We ran DFT (PBEsol) on hexagonal Mg3Zn4Si2 [P-62m, No. 189] (remark: without LO-TO splitting) and found that its highest zone-center phonon frequency is 303 cm⁻¹.

Measurements on C5H9NO3S (P1) at ambient pressure find a highest zone-centre phonon of 3390 cm⁻¹ (FTIR). We ran HSE06+D3(BJ) on triclinic C5H9NO3S [P1, No. 1] (at a pressure of 4.5 GPa) (remark: without LO-TO splitting) and found that its highest zone-center phonon frequency is 3493 cm⁻¹.

When hexagonal LuAu2 [P6/mmm, No. 191] (+1.2% axial strain in the [0001] direction) is calculated with DFT (PBEsol) (remark: without LO-TO splitting), the highest zone-center phonon frequency is 158 cm⁻¹.

When hexagonal LaNiAl [P-6m2, No. 187] is calculated with optB88-vdW (remark: without LO-TO splitting), the highest zone-center phonon frequency is 288 cm⁻¹.

We ran rVV10 on SbPOCl8 [Pnma] (at 1.5 GPa) (remark: without LO-TO splitting) and found that its highest zone-center phonon frequency is 1085 cm⁻¹.

When CdHgZn2Te2Se2 [P1] is calculated with MACE-MPA-0 (machine-learned potential) (remark: without LO-TO splitting), the highest zone-center phonon frequency is 188 cm⁻¹.

When tetragonal hafnium silicon selenide [P4/nmm, No. 129] is calculated with DFT-LDA (remark: without LO-TO splitting), the highest zone-center phonon frequency is 339 cm⁻¹.

When orthorhombic Ba3C [Cmme, No. 67] is calculated with HSE06 hybrid DFT (remark: without LO-TO splitting), the highest zone-center phonon frequency is 368 cm⁻¹.

When unstrained CdO (rocksalt, Fm-3m) is measured, the highest zone-centre phonon is 262 cm⁻¹ (infrared measurements). We ran DFT (PBEsol) on wurtzite cadmium oxide (ε = +2% along [11-20], all other strain components zero) (remark: without LO-TO splitting) and found that its highest zone-center phonon frequency is 417 cm⁻¹.

When Re2GaC [C2/m] is calculated with PET-OMAD-S (machine-learned potential) (remark: without LO-TO splitting), the highest zone-center phonon frequency is 672 cm⁻¹.

We ran PET-MAD-S 1.6 (machine-learned potential) on orthorhombic Ca2AlNS2 [Cmc21, No. 36] (remark: without LO-TO splitting) and found that its highest zone-center phonon frequency is 846 cm⁻¹.

We ran MACE-MPA-0 (machine-learned potential) on orthorhombic V3Mo3Ge2 [Pmm2, No. 25] (remark: without LO-TO splitting) and found that its highest zone-center phonon frequency is 254 cm⁻¹.

We ran PET-OMat-S (machine-learned potential) on nickeline (NiAs) [P63/mmc] (-1.5% biaxial strain in the (10-10) plane) (remark: without LO-TO splitting) and found that its highest zone-center phonon frequency is 291 cm⁻¹.

We ran PET-OMat-S (machine-learned potential) on monoclinic NiAu5In4 [C2/m, No. 12] (remark: without LO-TO splitting) and found that its highest zone-center phonon frequency is 188 cm⁻¹.

When C7Br9N [Fdd2] is calculated with PET-OMAD-S+D3(BJ) (machine-learned potential) (remark: without LO-TO splitting), the highest zone-center phonon frequency is 1523 cm⁻¹.

When monoclinic Cs2CaSnO4 [P2/m, No. 10] is calculated with SevenNet-l3i5 (machine-learned potential) (remark: without LO-TO splitting), the highest zone-center phonon frequency is 485 cm⁻¹.